Task: estimate the DFT-r2SCAN result for calcium thorium germanide (CaThGe3) (Cmcm, orthorhombic).
Answer: mean atomic volume 23.4 Å^3/atom

Q: What does DFT-r2SCAN give for titanium tin oxide (TiSnO3) (I4/m, tetragonal)?
A: The density is 4.95 g/cm^3, the formation energy with respect to competing phases is 51 meV per atom and the cohesive energy of the solid is 5.80 eV atom⁻¹.

Task: estimate the DFT-r2SCAN result for intermetallic DyZrGa6 (Fm-3m, cubic).
Answer: density 7.77 g/cm^3, formation energy with respect to competing phases 32 meV per atom and density of states at the Fermi level 0.22 per eV per atom

Task: estimate the r2SCAN+rVV10 result for the (110) facet of marcasite-type ruthenium diantimonide (Pnnm, orthorhombic).
Answer: surface energy per unit area 1.52 J/m²

Q: What does DFT-r2SCAN give for the (100) facet of intermetallic SrAuPb (F-43m, cubic)?
A: The E_vac − EF is 3.62 eV.

Q: What does DFT-HSE06 give for VPbO3Cl (P2_1/c, monoclinic)?
A: The calculated smallest valence-to-conduction band separation at the same k-point is 2.87 eV.
As measured, VPbO3Cl (Pnma) has a band gap of 2.25 eV (powder, diffuse reflectance).

Task: estimate the DFT-r2SCAN result for magnesium rhodium arsenide (MgRh6As4) (P-6m2, hexagonal).
Answer: density 9.37 g/cm^3, formation energy with respect to competing phases 24 meV per atom, cohesive energy of the solid 4.74 eV atom⁻¹ and density of states at the Fermi level 0.44 per eV per atom

Task: estimate the VASP (PBE) result for a 10-µm-thick 2H-AlGa3N4 drift layer doped to 1 × 10¹⁶ cm⁻³.
Answer: electrical breakdown voltage 1660 V, critical electric field strength Ecr 2.67 MV/cm, log₁₀ tunnelling current density at breakdown -3.00 A/cm² and field at which the electron ionization coefficient α equals 10⁴ cm⁻¹ 3.73 MV/cm

Task: estimate the RPBE result for the (111) surface of IrGa3 (Cmcm).
Answer: E_ads(H) from RPBE -0.15 eV

Q: What does VASP (PBE) give for MoC on 2.1 nm HfO2 and 0.7 nm SiO2, oxygen plane with 3 vacant, contact plane with 4 vacant, second plane with 3 N and 1 O?
A: The Vth is 0.0878 V, the log10(JG) is -4.27 A/cm², the channel sheet carrier density is 9.10 10¹²/cm² and the effective work function (EWF) is 4.30 eV.

Task: estimate the r2SCAN+rVV10 result for intermetallic Ti4Re3HgBi (I4mm, tetragonal).
Answer: mean atomic volume 17.8 Å^3/atom

Task: estimate the r2SCAN+rVV10 result for the (10-12) facet of yttrium beryllium germanide (YBeGe) (P6_3/mmc, hexagonal).
Answer: surface energy per unit area 1.59 J/m²

Q: What does DFT-r2SCAN give for AlSi5As8 (P-42m, tetragonal)?
A: The density is 4.15 g/cm^3, the formation energy with respect to competing phases is 114 meV per atom, the cohesive energy of the solid is 3.64 eV atom⁻¹ and the density of states at the Fermi level is 0.28 per eV per atom.

Q: What does DFT-HSE06 give for three-coordinated O vacancy next to Ti and Sr dopants in HfO2 (Δμ(O) = −2 eV)?
A: The effective correlation energy U is 1.15 eV and the Eb is 2.80 eV.

Task: estimate the DFT-PBE result for intermetallic LaIr (Pm-3m, cubic).
Answer: formation energy from the elements -0.55 eV atom⁻¹

Q: What does DFT-r2SCAN give for Si: silicon with 1 B and 1 Si added, structure 70493e?
A: The energy relative to the starting structure is -0.16 eV.

Task: estimate the the study of a defect (r2SCAN, against HSE06's band edges) result for a hydrogen interstitial defect (H(i)) in Ca2SbI (R-3m, rhombohedral).
Answer: defect formation energy at mid-gap under the most favorable growth conditions 1.49 eV and E_f(H_i⁺) at the VBM referenced to H2(g) 0.70 eV

Task: estimate the DFT-r2SCAN result for MoB2P4 (P63/mmc).
Answer: total magnetic moment per atom 0.00 μB/atom

Task: estimate the r2SCAN+rVV10 result for the (1-11) surface of K2H7F9 (P1).
Answer: surface energy per unit area 0.20 J/m²

Q: What does r2SCAN+rVV10 give for lead thorium iodide (PbThI6) (P2_1/m, monoclinic)?
A: The formation energy from the elements is -1.16 eV atom⁻¹.

Q: What does HSE06 (33% exact exchange in cubic BN) defect energies in mass action give for BAs, doped with 10^18.8 cm⁻³ Be, grown at 900 °C with anion share 0.5 and 10^−3 bar of hydrogen, annealed at 575 °C (remark: an upper limit)?
A: The log₁₀ of the charge carried by compensating defects in e per cm³ is 12.

Q: What does DFT-PBE give for intermetallic PdPtBe2 (Fm-3m, cubic)?
A: The total magnetic moment per atom is 0.00 μB/atom.

Q: What does DFT-r2SCAN give for the (0001) facet of titanium cadmium nitride (Ti4Cd5N3) (R3m, rhombohedral) (different surface termination)?
A: The surface energy per unit area is 0.37 J/m².

Task: estimate the DFT-r2SCAN result for intermetallic BaAcAg2 (P2_1/m, monoclinic).
Answer: density 7.17 g/cm^3, formation energy with respect to competing phases 18 meV per atom, cohesive energy of the solid 3.07 eV atom⁻¹ and density of states at the Fermi level 0.80 per eV per atom

Q: What does DFT-r2SCAN give for actinium rhodium silicide (AcRhSi) (P2_13, cubic)?
A: The density is 8.56 g/cm^3, the formation energy with respect to competing phases is -92 meV per atom, the cohesive energy of the solid is 5.56 eV atom⁻¹ and the density of states at the Fermi level is 0.30 per eV per atom.

Task: estimate the DFT-HSE06 result for palladium(II) iodate (Pd(IO3)2) (P-1, triclinic).
Answer: calculated smallest valence-to-conduction band separation at the same k-point 3.00 eV

Task: estimate the r2SCAN+rVV10 result for fluorite-type ScH2 (Fm-3m).
Answer: density 2.91 g/cm^3, formation energy with respect to competing phases -33 meV per atom, cohesive energy of the solid 3.74 eV atom⁻¹ and density of states at the Fermi level 0.22 per eV per atom
When ScH2 (Fm-3m) is measured, the density is 2.851 g/cm³ (CaF2 type, 298 K).

Q: What does DFT-PBE give for F–Si–Si(O)(O)–F dimers at −0.5% strain?
A: The steric and strain contribution to the energy is 0.91 eV per dimer and the ionization potential is 6.25 eV.

Q: What does r2SCAN+U give for MnBiSbO6 (P312, trigonal)?
A: The formation energy from the elements is -1.69 eV atom⁻¹.

Task: estimate the VASP (PBEsol) result for WSe2, doped with 10^17.4 cm⁻³ Ta, grown at 1050 °C with anion share 0.3 (remark: an upper limit).
Answer: log₁₀ of the charge carried by compensating defects in e per cm³ 12

Q: What does DFT-r2SCAN give for lithium magnesium oxide (Li4Mg3O5) (R-3m, rhombohedral)?
A: The self-trapping energy EST of a hole is 0.49 eV and the separation between the STH level and the top of the valence band is 1.38 eV.

Q: What does VASP (PBE) give for GaAs (thickness 1 um, dopant conc. 1E+15 cm-3)?
A: The electrical breakdown voltage is 24.0 V, the log₁₀ tunnelling current density at breakdown is 2.75 A/cm², the drift velocity of electrons at breakdown is 0.551 10⁷ cm/s and the field for a hole ionization rate of 10⁴ cm⁻¹ is 0.215 MV/cm.